Simulation summary

DFT-PBEsol run on InS, ultrathin sheet, biaxial strain ε_∥ = -1.5% finished: electron affinity = 4.33 eV
RPBE run on HfO4Si in F-43m (remark: without LO-TO splitting) finished: top optical phonon = 1039 cm-1; vs measured: HfO4Si (I41/amd): highest zone-centre phonon 1018 cm⁻¹ (Raman spectroscopy)
rSCAN run on InLiO in P4/mmm, +3% biaxial strain in the (110) plane finished: volume = 13.6 Å³/atom
DFT-r2SCAN run on Zr3N4 in Fd-3m finished: theoretical smallest direct gap = 1.122 eV; vs measured: Zr3N4 (cubic Th3P4 type, I-43d): band gap 1.6 eV (direct; spectroscopy combined with theory, soft X-ray spectroscopy)